MACE-MPA-0 (machine-learned potential) gives Fe1 Pt4 (space group R-3m, rhombohedral) a V/N of 15.1 Å3/atom.
PET-OMat-S (machine-learned potential) gives Cs4 H12 Ni2 Pd1 Pt1 (space group C2/m, monoclinic) a V/N of 17.3 Å3/atom.
MACE-MPA-0 (machine-learned potential) gives L12 Pt3In a V/N of 16.7 Å3/atom. In experiments on it, the volume is 15.86 Å³/atom (diffraction).
r2SCAN+D3(BJ) predicts that Pt1 S6 Sn2 (space group C2/m, monoclinic) has a V/N of 21.6 Å3/atom.
PET-MAD-S 1.6+D3(BJ) (machine-learned potential) predicts that Bi1 Br2 Ca8 Sb1 Te4 (space group C222, orthorhombic) has a V/N of 31.3 Å3/atom.
hybrid DFT (HSE06) gives Pb5 S1 Se2 Te2 (space group I4mm, tetragonal) a V/N of 31.5 Å3/atom.
PET-OMat-S (machine-learned potential) gives Cu2 Ge1 Mg1 Se4 (space group I-42m, tetragonal) a V/N of 23.3 Å3/atom.
DFT (r2SCAN) predicts that Ca3 Ga1 In2 Mg3 (space group P-62m, hexagonal) has a V/N of 26.3 Å3/atom.